tetragonal CoFeNi$_2$ (P4/mmm) | PBEsol | density: 9.102 g/cm³ | mean distance to the nearest neighbour: 2.442 Å | lattice constant a: 3.454 Å | lattice constant c: 3.550 Å | mean distance from Co to its 12 nearest neighbours: 2.465 Å
orthorhombic Co$_2$CuMo$_4$Ni (Pmm2), 1/1 SL | r2SCAN | density of states within about 0.4 eV of the Fermi level: 0.782 states/eV per atom
rhombohedral Cu$_2$NiSr (R3m) | PET-OMat-S (machine-learned potential) | formation energy: -0.07 eV/atom
tetragonal PdPtSb$_2$Yb$_2$ (P$\bar{4}$m2), 1/1 SL | PBEsol | density of states within about 0.4 eV of the Fermi level: 5.420 states/eV per atom | shear modulus (Hill average): 37.19 GPa | Young's modulus (Hill average): 98.23 GPa | Poisson's ratio (Hill average): 0.321 | longitudinal speed of sound in a polycrystal: 3.629 km/s | transverse speed of sound in a polycrystal: 1.865 km/s
tetragonal AlTa$_2$W (P4/mmm) | r2SCAN+SOC | density of states within about 0.4 eV of the Fermi level: 0.502 states/eV per atom
rhombohedral AsCu$_3$KPRb$_2$ (R3m) | TPSSh | calculated band gap: 1.97 eV
rhombohedral BiCs$_2$S$_4$Sb (R3m), 1/1 SL | PBEsol | electron effective mass: 0.24 m_e
Zr2TaAu (P4/mmm) | RPA@r2SCAN | formation energy: -0.23 eV/atom
MgAl2Se2S2 (P-4), 2 + 2 superlattice | PBEsol | electron effective mass: 0.39 m_e
rhombohedral B$_4$NbW (R$\bar{3}$m), 2/2 SL | MACE-MPA-0 (machine-learned potential) | shear modulus (Hill average): 196.0 GPa | Young's modulus (Hill average): 487.0 GPa | elastic constant C11: 579.2 GPa | elastic constant C12: 152.3 GPa | elastic constant C13: 196.1 GPa | elastic constant C33: 586.5 GPa
tetragonal Fe$_2$GeMn (P4/mmm) | r2SCAN | density of states within about 0.4 eV of the Fermi level: 0.534 states/eV per atom | spin polarisation near the Fermi level: -23.32 % | largest spin moment on one atom: 2.799 μB
orthorhombic Al$_4$IrLu$_2$Ni (Amm2), 1/1 SL | PBEsol | formation energy: -0.74 eV/atom
monoclinic As$_2$CCsK (Cm), 3/3 SL | r2SCAN+D3(BJ) | volume: 35.3 Å³/atom
CaMg2Se3 (P-3m1) | PET-OMat-S+D3(BJ) (machine-learned potential) | shear modulus (Hill average): 43.00 GPa | Young's modulus (Hill average): 104.7 GPa | elastic constant C11: 114.8 GPa | elastic constant C12: 35.81 GPa | elastic constant C13: 33.72 GPa | elastic constant C33: 118.3 GPa
rhombohedral tungsten diboride (R$\bar{3}$m) | rSCAN | calculated band gap: 0.00 eV [experimental value: WB2 (P63/mmc): band gap = 0 eV (metallic, no gap)]
orthorhombic RuSb (Pnma) | TM | density of states within about 0.4 eV of the Fermi level: 0.855 states/eV per atom